First-principles data

Mo-Fe-Sn compound Mo<sub>3</sub>Fe<sub>3</sub>Sn<sub>2</sub> (space group Amm2, no. 38), under uniaxial strain of +2.4% in the [001] direction / AM05 / net spin moment: 0.9 μB per atom
WMo2ReS8 (space group P3m1, #156), +1% isotropic strain within the (0001) plane / PBE+D3(BJ) / net spin moment: 0.0 μB per atom
HfTi<sub>2</sub>TaO<sub>8</sub> (hafnium titanium tantalum oxide) (space group Pm, no. 6), at the lattice parameters of HfTi<sub>2</sub>VO<sub>8</sub> / DFT-PBEsol / net spin moment: 0.1 μB per atom
Ti-Nb-Co compound TiNb<sub>3</sub>Co<sub>8</sub> (space group P-4m2, no. 115) / LAK / net spin moment: 1.2 μB per atom
Co-Ti compound CoTi (space group Pm-3m, no. 221) / DFT-r2SCAN / net spin moment: 0.4 μB per atom
MnFeCo2Ni4 (space group Pmm2) / DFT-r2SCAN / net spin moment: 1.5 μB per atom
FeSi-type MnSi, (001) biaxial strain, ε = -0.5% / revTPSS / net spin moment: 0.5 μB per atom [lab value: unstrained MnSi (P213): saturation moment per atom 0.2 μB (below Curie temperature)]
VSSe, sheet, -1% biaxial strain in its plane / DFT-HSE06 / net spin moment: 0.3 μB per atom
Fe<sub>3</sub>Au<sub>3</sub>O<sub>8</sub> (iron gold oxide) (space group R32, no. 155) / DFT-PBE / net spin moment: 0.6 μB per atom
RuWO<sub>5</sub> (ruthenium tungsten oxide) (space group P4/nmm, no. 129) / DFT-PBEsol / net spin moment: 0.0 μB per atom
Ti-Ru-Co-Ni compound TiRuCoNi (space group F-43m, no. 216) / LDA (VWN) / net spin moment: 0.7 μB per atom
NiO (nickel oxide), two-dimensional structure / DFT-PBE / net spin moment: 0.5 μB per atom
Ni-Fe compound Ni<sub>3</sub>Fe (space group R-3m, no. 166) / LAK / net spin moment: 1.3 μB per atom [lab value: Ni3Fe (Cu3Au type, Pm-3m): saturation moment per atom 1.2 μB (ordered, approximate)]
La<sub>2</sub>CoO<sub>4</sub> (lanthanum cobalt oxide) (space group I4/mmm, no. 139), (001) biaxial strain, ε = +2% / DFT-PBEsol / net spin moment: 0.2 μB per atom
Fe-Co-Ni compound Fe<sub>2</sub>CoNi (space group P4/mmm, no. 123), uniaxially strained by -2.25% along [100], zero transverse strain / rev-vdW-DF2 / net spin moment: 1.6 μB per atom
Ba2RuTaO6 (space group Fm-3m) / DFT-PBEsol / net spin moment: 0.1 μB per atom
Heusler Ag2InTm / DFT-PBEsol / net spin moment: 0.4 μB per atom
VSnS<sub>4</sub> (vanadium tin sulfide) (space group Cmmm, no. 65) / DFT-r2SCAN / net spin moment: 0.2 μB per atom
CdMnTe2 (space group P4/mmm) / DFT-PBE (remark: not the ground state) / net spin moment: 1.2 μB per atom
L10 FePd, pressure: 1.5 GPa / DFT-PBEsol / net spin moment: 1.6 μB per atom [lab value: Fe0.5Pd0.5 (alloy, Fm-3m) at ambient pressure: saturation moment per atom 1.586 μB]
YCrB<sub>2</sub> (yttrium chromium boride) (space group P6<sub>3</sub>/mmc, no. 194) / DFT-PBE / net spin moment: 0.0 μB per atom
bcc Ni / DFT-PBEsol / net spin moment: 0.6 μB per atom [lab value: Ni (bcc, Im-3m): saturation moment per atom 0.52 μB (film under 3.5 nm thick on GaAs(001))]
LiMn<sub>2</sub>O<sub>3</sub> (lithium manganese oxide) (space group C2/c, no. 15) / PW91 (remark: not the ground state) / net spin moment: 1.4 μB per atom
LiFeF<sub>4</sub> (lithium iron fluoride) (space group Cmmm, no. 65) / LAK (remark: not the ground state) / net spin moment: 0.8 μB per atom